Computed values

RuAg2 in Fm-3m, no. 225 by PBE => net magnetization 0.61 μB/atom
1T-CrTe2, using the RhTe2 cell parameters by r²SCAN+rVV10 => net magnetization 0.91 μB/atom; vs expt.: unstrained CrTe2 (P-3m1): saturation moment per atom = 0.5667 μB
MnPtAlSn in F-43m by PBEsol => net magnetization 0.95 μB/atom
Sr3ZrTiRuO9 in P3m1, -2.4% uniaxial strain along [0001], other dimensions held by HSE06 => net magnetization 0.13 μB/atom
GdGaBi2 in I-42d, no. 122 by PBE+U => net magnetization 0.00 μB/atom
CuZr in Pm-3m, +3% biaxial strain in the (111) plane, other dimensions held by LDA (VWN) => net magnetization 0.00 μB/atom
Zr2Fe3Ge in P63/mmc by PBE => net magnetization 0.66 μB/atom
La2ScFeO6 in R-3 by PBE => net magnetization 0.50 μB/atom
HoAgS2 in I41/amd, on the lattice of HoAgSe2 by r²SCAN => net magnetization 1.00 μB/atom
TiCrSe3 in R3c by PBE => net magnetization 0.46 μB/atom
La2ScCoO6 in P4/mmm, at 3 GPa by revPBE => net magnetization 0.12 μB/atom
LaVO3 in R-3c, no. 167, +4.5% shear deformation between [11-20] and [1-100] by PBEsol => net magnetization 0.40 μB/atom
BiMnO2S in P4mm, no. 99 by HSEsol => net magnetization 0.80 μB/atom
FeCo in Pm-3m, on the lattice of BeCo by r²SCAN => net magnetization 2.24 μB/atom; vs expt.: unstrained FeCo (CuZn type, Pm-3m): saturation moment per atom = 2.35 μB (0 K, ordered state)
Cr3Fe2PdO8 in C2/m, no. 12 by PBE+U => net magnetization 1.14 μB/atom
VSnS4 in Imma, no. 74 by PBE => net magnetization 0.16 μB/atom
Fe5Pt2 in C2/m by PBE => net magnetization 1.99 μB/atom
AgCuVF6 in P42nm, no. 102 by r²SCAN => net magnetization 0.11 μB/atom
Pt2FeVO6 in C2/c, no. 15 by PBE+U => net magnetization 0.00 μB/atom
PdFe in R-3m by revTPSS => net magnetization 1.59 μB/atom; vs expt.: Fe0.5Pd0.5 (alloy, Fm-3m): saturation moment per atom = 1.586 μB
Co3Ni4Cu in P4mm, no. 99, under uniaxial strain of -2% in the [100] direction by PBE => net magnetization 0.92 μB/atom
Li2Mn3NbO8 in C2/m, no. 12 by PBE+U => net magnetization 0.29 μB/atom
MnO2 in I41/amd by LDA (remark: not the ground state) => net magnetization 1.00 μB/atom
Co3Ge2 in P-6m2, no. 187 by LDA => net magnetization 0.22 μB/atom
WVO4 in Cmmm, no. 65 by PBE => net magnetization 0.36 μB/atom
Pb2TiMnO6 in P4/mmm, no. 123 by TPSS => net magnetization 0.30 μB/atom
VZr3SSe7 in P3m1, no. 156, using the HfZr3SSe7 cell parameters by LDA => net magnetization 0.09 μB/atom
Fe3CoPt4Mn4 in Pmm2, no. 25 by PBEsol => net magnetization 2.17 μB/atom
cubic CoZrF6, (110)-plane biaxial strain: +2% by PBEsol => net magnetization 0.38 μB/atom
FeCu3Co4Mn4Ni4 in I4mm, no. 107, external pressure of 10 GPa by PBE => net magnetization 1.27 μB/atom
VRuGe in Ima2 by PBE => net magnetization 0.20 μB/atom
CoPtNi2 in Pmmm by WC => net magnetization 0.89 μB/atom